DFT results

| Crystal | Symmetry | expt. | Functional | Result |
|---|---|---|---|---|
| N4 Pu1 Sr3 | Fmm2, no. 42 | - | r²SCAN shifted to the HSE06 gap | refractive index at long wavelengths 2.62; electronic permittivity 6.85; refractive index at 589 nm 2.82; birefringence at long wavelengths 0.131; birefringence at 589 nm 0.329; onset of direct absorption at 1 per μm 1.57 eV |
| Cs2Li2B2P4O15 | P-1 | - | r²SCAN shifted to the HSE06 gap | refractive index at long wavelengths 1.56; electronic permittivity 2.42; refractive index at 589 nm 1.57; birefringence at long wavelengths 0.012; birefringence at 589 nm 0.012; Abbe number 86 |
| Cr8 Mn3 S16 Zn1 | R3m, no. 160 | - | r²SCAN shifted to the HSE06 gap | refractive index at long wavelengths 2.78; electronic permittivity 7.71; refractive index at 589 nm 3.12; birefringence at long wavelengths 0.000; birefringence at 589 nm 0.002; onset of direct absorption at 1 per μm 2.39 eV |
| As1 Cs1 Hg1 O4 | P2_1/m, no. 11 | - | r²SCAN shifted to the HSE06 gap | refractive index at long wavelengths 1.79; electronic permittivity 3.21; refractive index at 589 nm 1.83; birefringence at long wavelengths 0.108; birefringence at 589 nm 0.120; Abbe number 27 |
| KPb2LaCl8 | Pmmm | - | r²SCAN shifted to the HSE06 gap with spin–orbit coupling | refractive index at long wavelengths 1.96; electronic permittivity 3.84; refractive index at 589 nm 2.02; birefringence at long wavelengths 0.015; birefringence at 589 nm 0.017; Abbe number 20 |
| C7H8ClNO6 | P-1, no. 2 | - | r²SCAN+rVV10 shifted to the HSE06 gap | refractive index at long wavelengths 1.73; electronic permittivity 2.98; refractive index at 589 nm 1.76; birefringence at long wavelengths 0.311; birefringence at 589 nm 0.352; Abbe number 27 |
| rock-salt potassium iodide | - | refractive index 1.6581 (cubic, at 656 nm), electronic permittivity 2.7 | r²SCAN shifted to the HSE06 gap with spin–orbit coupling | refractive index at long wavelengths 1.72; electronic permittivity 2.97; refractive index at 589 nm 1.76; Abbe number 26; onset of direct absorption at 1 per μm 4.74 eV; theoretical onset above band gap 0.02 eV |
| Cu2ScCrO4 | P-3m1 | - | r²SCAN+U shifted to the HSE06 gap | refractive index at long wavelengths 2.29; electronic permittivity 5.23; refractive index at 589 nm 2.41; birefringence at long wavelengths 0.179; birefringence at 589 nm 0.227; Abbe number 14 |
| TmLuCu2O2Se2 | P4mm | - | r²SCAN shifted to the HSE06 gap | refractive index at long wavelengths 2.61; electronic permittivity 6.81; refractive index at 589 nm 2.80; birefringence at long wavelengths 0.077; birefringence at 589 nm 0.151; onset of direct absorption at 1 per μm 2.32 eV |
| Na2TlNp3Te6 | C2/m | - | r²SCAN+rVV10 shifted to the HSE06 gap | refractive index at long wavelengths 2.83; electronic permittivity 8.03; refractive index at 589 nm 3.57; birefringence at long wavelengths 0.323; birefringence at 589 nm 1.129; onset of direct absorption at 1 per μm 1.51 eV |
| Ag3Cr3TiS8 | Cm | - | r²SCAN shifted to the HSE06 gap | refractive index at long wavelengths 3.01; electronic permittivity 9.06; refractive index at 589 nm 3.66; birefringence at long wavelengths 0.160; birefringence at 589 nm 0.100; onset of direct absorption at 1 per μm 1.63 eV |
| Bi1 P1 Pb1 Sr2 | P2_1/m, no. 11 | - | r²SCAN+rVV10 shifted to the HSE06 gap | refractive index at long wavelengths 3.85; electronic permittivity 14.8; refractive index at 589 nm 3.45; birefringence at long wavelengths 1.361; birefringence at 589 nm 2.083; onset of direct absorption at 1 per μm 0.87 eV |
| PaBr4F | I4/m | - | r²SCAN+rVV10 shifted to the HSE06 gap | refractive index at long wavelengths 1.92; electronic permittivity 3.68; refractive index at 589 nm 2.00; birefringence at long wavelengths 0.364; birefringence at 589 nm 0.434; Abbe number 14 |
| BaSrAuI | R3m | - | r²SCAN+rVV10 shifted to the HSE06 gap | refractive index at long wavelengths 7.36; electronic permittivity 54.2; refractive index at 589 nm 1.44; birefringence at long wavelengths 4.376; birefringence at 589 nm 1.272; onset of direct absorption at 1 per μm 0.23 eV |
| Er1 N6 Tm1 W2 | C2/c, no. 15 | - | r²SCAN shifted to the HSE06 gap | refractive index at long wavelengths 2.54; electronic permittivity 6.47; refractive index at 589 nm 2.69; birefringence at long wavelengths 0.090; birefringence at 589 nm 0.095; Abbe number 13 |
| C4H6HgN8S2 | P2_1/c, no. 14 | - | r²SCAN+rVV10 shifted to the HSE06 gap | refractive index at long wavelengths 1.92; electronic permittivity 3.70; refractive index at 589 nm 1.98; birefringence at long wavelengths 0.248; birefringence at 589 nm 0.283; Abbe number 21 |
| F2 Fe1 N2 | C2/m, no. 12 | - | r²SCAN+rVV10 shifted to the HSE06 gap | refractive index at long wavelengths 1.47; electronic permittivity 2.16; refractive index at 589 nm 1.48; birefringence at long wavelengths 0.116; birefringence at 589 nm 0.119; Abbe number 66 |
| Co3 Cr3 O16 Sb2 | P1, no. 1 | - | r²SCAN+U shifted to the HSE06 gap | refractive index at long wavelengths 2.43; electronic permittivity 5.88; refractive index at 589 nm 2.76; birefringence at long wavelengths 0.374; birefringence at 589 nm 0.678; onset of direct absorption at 1 per μm 2.19 eV |
| Ba5Re3O15Br | P63cm | - | r²SCAN shifted to the HSE06 gap | refractive index at long wavelengths 2.02; electronic permittivity 4.08; refractive index at 589 nm 2.08; birefringence at long wavelengths 0.069; birefringence at 589 nm 0.083; Abbe number 24 |
| Gd(SO4)F | Pnma | - | r²SCAN shifted to the HSE06 gap | refractive index at long wavelengths 1.59; electronic permittivity 2.54; refractive index at 589 nm 1.60; birefringence at long wavelengths 0.026; birefringence at 589 nm 0.027; Abbe number 96 |
| Ag2 Gd1 Se4 Y1 | Cmm2, no. 35 | - | r²SCAN shifted to the HSE06 gap | refractive index at long wavelengths 2.74; electronic permittivity 7.50; refractive index at 589 nm 3.07; birefringence at long wavelengths 0.088; birefringence at 589 nm 0.068; onset of direct absorption at 1 per μm 2.34 eV |
| anticotunnite lithium sulfide | - | - | r²SCAN shifted to the HSE06 gap | refractive index at long wavelengths 2.04; electronic permittivity 4.17; refractive index at 589 nm 2.10; birefringence at long wavelengths 0.011; birefringence at 589 nm 0.014; Abbe number 24 |
| NaAgMnI4 | I-4 | - | r²SCAN+U+rVV10 shifted to the HSE06 gap | refractive index at long wavelengths 1.94; electronic permittivity 3.76; refractive index at 589 nm 2.00; birefringence at long wavelengths 0.010; birefringence at 589 nm 0.009; Abbe number 20 |
| Cs1 P3 Zn4 | P4/mmm, no. 123 | - | r²SCAN shifted to the HSE06 gap | refractive index at long wavelengths 2.95; electronic permittivity 8.69; refractive index at 589 nm 3.27; birefringence at long wavelengths 0.132; birefringence at 589 nm 0.139; onset of direct absorption at 1 per μm 2.25 eV |